Computed values

* TiTa2NbO8 [Immm]: optB88-vdW volume 11.7 Å³/atom
* cubic Li3 Pd1 [Pm3̄m]: PBEsol volume 14.2 Å³/atom; vs experiment: Li3 Pd1 (Fm-3m): volume = 14.80 Å³/atom (diffraction)
* trigonal Ge1 Mg1 N2 [P3m1], +1.5% uniaxial strain along [0001]: LDA volume 11.8 Å³/atom
* IrPtSi2 [P21/m], -1.2% biaxial strain in the (001) plane: PBE volume 14.7 Å³/atom
* monoclinic Be1 Li1 N1 [P2₁/c]: PBEsol volume 8.4 Å³/atom; vs experiment: volume = 8.58 Å³/atom (diffraction)
* trigonal C6 Si5 V1 [P3m1]: PBE volume 10.7 Å³/atom
* rhombohedral Pb2 S1 Se1 [R3̄m], +0.75% biaxial strain in the (0001) plane: PBE volume 28.8 Å³/atom
* NiCuAl2 [P4/mmm], +4.5% biaxial strain in the (001) plane: PBE volume 13.1 Å³/atom